When neutral Sc on the K site in KScSeTe in R3m (28-atom cell) is calculated with DFT (PBEsol) (remark: doubtful: the moment doesn't fit the electron count, so bands are partly filled on this k-mesh), the computed maximum gap around the Fermi energy is 0.556 eV and the computed occupied-unoccupied gap is 0.000 eV.
When neutral H in an interstitial position in TlMnSbI$_6$ in P312 (27-atom cell) is calculated with HSE06+SOC, the computed maximum gap around the Fermi energy is 2.215 eV, the computed occupied-unoccupied gap is 2.215 eV, the net spin magnetic moment per cell is 14 μB, the maximum local spin moment is 4.540 μB and the largest single-atom μ$_{orb}$ (magnitude) is 0.017 μB.
We ran evGW0@r2SCAN on a Ni substitutional on vanadium in α-V$_2$O$_5$ in Pmmn (1 in 8) and found that its computed maximum gap around the Fermi energy is 2.642 eV and its computed occupied-unoccupied gap is 2.642 eV. Experimentally, undoped V2O5 (orthorhombic Pmmn) has an optical gap of 2.08 eV (powder, 300 K, UV-vis diffuse reflectance).
We ran AM05 on KLiCrO$_4$ in I-4 and found that its computed maximum gap around the Fermi energy is 3.053 eV and its computed occupied-unoccupied gap is 3.053 eV.
We ran HSE06 hybrid DFT on a Cl substitutional on Br (5-fold site) in Na$_2$FeBr$_4$ in Cmmm (6.25% Cl) and found that its computed maximum gap around the Fermi energy is 3.903 eV, its computed occupied-unoccupied gap is 3.903 eV, its net spin magnetic moment per cell is 16 μB and its maximum local spin moment is 3.710 μB.
We ran HSE06 hybrid DFT on N substituting for O in La4MnOS6 in P63mc (1 in 4) (remark: not the ground state) and found that its computed maximum gap around the Fermi energy is 2.859 eV, its computed occupied-unoccupied gap is 0.000 eV, its net spin magnetic moment per cell is 19 μB and its maximum local spin moment is 4.435 μB.
We ran DFT-LDA on a P substitutional on O in BaBi$_2$O$_6$ in P-31m (1 in 18) and found that its computed maximum gap around the Fermi energy is 0.397 eV and its computed occupied-unoccupied gap is 0.000 eV. Experiment gives undoped BaBi2O6 (P-31m) an optical gap of 1.93 eV (diffuse reflectance).
When mullite-type Bi$_2$Fe$_4$O$_9$ is calculated with HSE06 hybrid DFT (remark: not the ground state), the computed maximum gap around the Fermi energy is 2.809 eV, the computed occupied-unoccupied gap is 2.809 eV and the maximum local spin moment is 4.256 μB. Experiment gives it a band gap of 2.1 eV (approximate value) and an ordered moment of 3.73 μB (single crystal, for Fe, 15 K, single-crystal neutron diffraction).